Computed values

[optB88-vdW] CuBiZrS4 (Imma), under 2 GPa: calculated lowest direct band-gap energy E_dir = 0.369 eV
[HSEsol] copper aluminum ditelluride (CuAlTe2) (I-42d): calculated lowest direct band-gap energy E_dir = 2.101 eV; vs measured: band gap 2.06 eV
[SCAN+rVV10] RbCa2Cl5 (Immm), under 6 GPa: calculated lowest direct band-gap energy E_dir = 4.920 eV
[HSEsol+SOC] Fr2RbH3 (I4/mmm): calculated lowest direct band-gap energy E_dir = 2.857 eV
[LC-ωPBE] ordered In0.75Ga0.25As (P-4m2): calculated lowest direct band-gap energy E_dir = 5.050 eV; vs measured: In0.75Ga0.25As (alloy, F-43m): band gap 0.57 eV (12 K, band-to-band photoluminescence peak)
[HSE06 hybrid DFT] Mg3Hg2Te5 (R3m): calculated lowest direct band-gap energy E_dir = 1.183 eV, direction-averaged hole mass mh (harmonic mean) = 0.222 m_0
[vdW-DF3-opt1] SnHfO4 (Pmn21): calculated lowest direct band-gap energy E_dir = 2.294 eV
[vdW-DF3-opt1] YFCl2 (P63/mmc): calculated lowest direct band-gap energy E_dir = 4.246 eV